First-principles data

| Crystal | Symmetry | Case | Theory | Remark | Result | measured |
|---|---|---|---|---|---|---|
| MoCr₂C | Cmcm | uniaxial strain ε = -0.75% along [100] | r2SCAN | - | volume 10.5 Å3/atom | - |
| ordered Ta₀.₅Nb₀.₅N | Imm2 | -2% equibiaxial strain in (001) | PBEsol | - | minimum optical phonon frequency ω_min at the Γ point (imaginary modes negative) 200.8 cm-1 | - |
| cubic Laves phase ZrMn₂ | - | - | PET-OMat-S (machine-learned potential) | - | volume 14.5 Å3/atom | - |
| BaFeS2O8 | P-3m1 | -1.5% uniaxial strain along [0001] | PBEsol | - | volume 14.1 Å3/atom | - |
| BaIr₂Ga₅ | Immm | in the BaNi₂Ga₅ lattice | PBEsol | - | DOS near EF (about ±0.2 eV) 0.421 states/eV per atom; VRH shear modulus G 39.21 GPa; Young's modulus (Voigt–Reuss–Hill average) 105.9 GPa; Hill-averaged Poisson ratio 0.351; polycrystalline P-wave velocity 4.083 km s⁻¹; transverse wave speed cT in a polycrystalline solid 1.958 km s⁻¹ | - |
| CuGe₄ | P3₁21 | - | SevenNet-0 (machine-learned potential) | - | elastic modulus C44 15.72 GPa; Hill-averaged Poisson ratio 0.409; polycrystalline P-wave velocity 3.680 km s⁻¹; transverse wave speed cT in a polycrystalline solid 1.442 km s⁻¹; Debye characteristic temperature from elastic data 185.3 K | - |
| CdZn3Se4 | P-4m2 | - | BLYP | - | VRH shear modulus G 20.14 GPa; Young's modulus (Voigt–Reuss–Hill average) 53.70 GPa; elastic modulus C11 89.62 GPa; elastic modulus C12 25.59 GPa; elastic modulus C13 45.04 GPa | - |
| NaMg₅ | P6/mmm | - | PBEsol | - | volume 26.6 Å3/atom | - |
| CuFeSb | P4/nmm | - | LDA+SOC | - | total magnetic moment per atom 0.64 μB per atom | saturation moment per atom = 0.5667 μB (polycrystal, 2 K, SQUID magnetometry) |
| Pu₂Pt₂Pb | P4/mbm | - | HSE06 | - | total magnetic moment per atom 2.07 μB per atom | - |
| Ta₂IrAl₅ | C2/m | uniaxial strain ε = +2.4% along [010] | PBEsol | - | DOS near EF (about ±0.2 eV) 0.547 states/eV per atom; total energy per atom referenced to zero strain 5.712 meV atom⁻¹; uniaxial tensile stress (negative in compression) 4.712 GPa | - |
| La₄PTe₂Se | P2/m | - | MACE-MPA-0 (machine-learned potential) | - | E_f -1.77 eV atom⁻¹ | - |
| In₈AlGaAs₁₀ | Cm | uniaxial strain ε = +2% along [010] | HSE06 | - | calculated direct gap Eg,dir 0.552 eV | - |
| Cs3RbNa2BiAs | P3m1 | - | PET-MAD-S 1.6 (machine-learned potential) | - | volume 43.2 Å3/atom | - |
| CaAg2GeS4 | I-42m | -1.5% uniaxial strain along [001] | MN12-SX | - | calculated Eg 1.12 eV | - |
| Hf₂NbMo₃ | R-3m | (0001) plane strained biaxially by +2%, remaining dimensions unchanged | r²SCAN+SOC | - | DOS near EF (about ±0.2 eV) 0.582 states/eV per atom | - |
| ordered GaSb₀.₅As₀.₅ | P-6m2 | - | SevenNet-l3i5 (machine-learned potential) | - | E_f 0.03 eV atom⁻¹ | - |
| TiCo₂Al | P4/mmm | - | PBEsol | - | E_f -0.59 eV atom⁻¹ | TiCo2Al (Fm-3m): formation enthalpy = -220 kJ/mol (powder, 298 K, high-temperature direct synthesis calorimetry) |
| D03-ordered Fe₃Al | - | -2% equibiaxial strain in (111) | r2SCAN | doubtful | volume 11.8 Å3/atom | - |
| RuB | P-6m2 | at 3 GPa | r2SCAN | - | volume 10.0 Å3/atom | - |
| rock-salt YN | Fm-3m | -0.5% equibiaxial strain in (111) | GW (G0W0@r²SCAN) | - | calculated direct gap Eg,dir 1.228 eV | unstrained YN (Fm-3m): smallest direct gap = 1.45 eV (powder, optical absorption edge) |
| InSeBr | P6₃mc | - | rev-vdW-DF2 | - | volume 28.6 Å3/atom | - |
| AuPbBi | P3m1 | +2% equibiaxial strain in (0001) | PBEsol | - | DOS near EF (about ±0.2 eV) 0.436 states/eV per atom; ⟨vF⟩ 8.812 10⁵ m/s; average in-plane stress (σxx + σyy)/2 (tensile > 0) 0.794 GPa | - |
| C₈H₁₂S₄ | P-1 | at 1.5 GPa | DD-RSH-CAM | - | calculated Eg 3.94 eV | - |
| W₃As₄ | I4/mmm | in the W₃Si₄ lattice | rev-vdW-DF2 | - | DOS near EF (about ±0.2 eV) 0.466 states/eV per atom | - |
| Fe₁₀CoPd | C2/m | uniaxial strain ε = +1% along [010] | r2SCAN | - | lattice parameter a 8.207 Å; unit cell dimension b 5.807 Å; unit-cell parameter c 6.427 Å; density 8.283 g/cm³; avg. NN distance rNN 2.467 Å; distance from iron to the closest atom in its first coordination shell 2.441 Å | - |
| Gd2CN2O2 | P-3m1 | on the lattice of Ho2CN2O2 | PBEsol | - | largest local spin magnetic moment μ_spin 6.775 Bohr magnetons | - |
| Cs₂KRbMg₂Cd₂Sb₄ | Fmm2 | uniaxial strain ε = -1.2% along [100] | M11 | - | calculated Eg 4.76 eV | - |
| YNi₂Ga₂ | Fddd | - | LDA | - | DOS near EF (about ±0.2 eV) 0.731 states/eV per atom | - |
| Fe₂AlB₂ | Cmmm | moments aligned in the same direction | PBEsol | - | volume 8.9 Å3/atom | Fe2AlB2 (Cmmm): volume = 9.28 Å³/atom (diffraction) |
| Rb₃TcO₄ | I-42m | uniaxial strain ε = +2% along [100] | HSE06 | - | calculated Eg 2.26 eV | - |
| Mn₆CN₂ | P-31m | - | r2SCAN | doubtful; without LO-TO splitting | highest phonon wavenumber at q = 0 (without LO–TO splitting) 577 cm-1 | - |